Na3AsS3 (P213): theory against experiment

### Volume
| source | value | notes |
|---|---|---|
| r2SCAN meta-GGA | 22.19 Å³/atom | calculated |
| r²SCAN+rVV10 | 21.64 Å³/atom | calculated |
| measured | 22.45 Å³/atom | diffraction |

### Density
| source | value | notes |
|---|---|---|
| r²SCAN+rVV10 | 2.63 g/cm³ | calculated |
| r2SCAN meta-GGA | 2.57 g/cm³ | calculated |
| measured | 2.47 g/cm³ | - |